Calculated properties

hexagonal Ga2AlN3 [P63mc, hexagonal] was studied in PBE+D3(BJ) (remark: doubtful: it includes the strain energy of another functional's geometry), where its total energy with respect to the P3m1 configuration with 33% unlike-atom pairs equals 0.049 meV/atom. hexagonal WC (+1% biaxial strain in the (0001) plane) was studied in DFT-PBE, where its lowest zone-center optical phonon frequency (negative if imaginary) equals 557.4 cm^-1. cubic Fe5ZnO8 [F-43m, cubic] (+0.5% uniaxial strain along [111]) was studied in DFT-PBEsol (remark: not the ground state), where its density of states within about 0.4 eV of the Fermi energy equals 0.752 states/eV per atom, its spin polarisation of the electronic states near the Fermi level equals -94.43 %, its max. atomic spin moment ms equals 3.366 μ_B, its strain energy equals 0.054 meV/atom and its σ (uniaxial, tension positive) equals 0.534 GPa. Within DFT-PBEsol, rhombohedral ordered InGa0.5Al0.5O3 [R3, rhombohedral] is found to have a hole effective mass (harmonic mean over directions) of 1.932 m_0. Within DFT-PBEsol, Zn5S3Se2 [I-4m2] is found to have an elastic stiffness coefficient c13 of 59.71 GPa, an elastic stiffness coefficient c33 of 98.50 GPa, an elastic stiffness coefficient c44 of 44.03 GPa, a VRH Poisson's ratio of 0.308, a longitudinal acoustic velocity (polycrystalline average) of 4.950 km/s and a polycrystalline shear wave velocity of 2.606 km/s. Within GFN1-xTB (tight binding), NbWS3Se [P3m1] (remark: without LO-TO splitting) is found to have a top zone-centre optical mode of 407 cm^-1. tetragonal ZrMoC2 [P4/mmm, tetragonal] was studied in WC, where its density of states within about 0.2 eV of the Fermi energy equals 0.422 states/eV per atom and its average band velocity magnitude at EF equals 6.272 10⁵ m/s. C54 TiSi2 [Fddd] (-1.5% biaxial strain in the (010) plane) was studied in DFT-r2SCAN, where its calculated electronic band gap equals 0.00 eV. As measured, unstrained TiSi2 (Fddd) has a band gap of 0 eV (a metal, no gap). Ag6GaSn [Pmm2] (+3% biaxial strain in the (001) plane, other dimensions held) was studied in DFT-PBEsol (remark: doubtful), where its strain energy equals 20.01 meV/atom. Within DFT-PBE, orthorhombic TiGeO4 [Cmmm, orthorhombic] (+1.6% biaxial strain in the (001) plane, other dimensions held) (remark: doubtful) is found to have a mean electronic dielectric constant ε∞ of 6.103 and a directionally averaged long-wavelength refractive index of 2.470. Within revPBE, trigonal ordered Cd0.5Zn0.5O [P3m1, trigonal] is found to have a ΔEf of -1.24 eV per atom. Within DFT-PBE, a sheet of MgAu2SiS4 is found to have an electron affinity of 3.45 eV.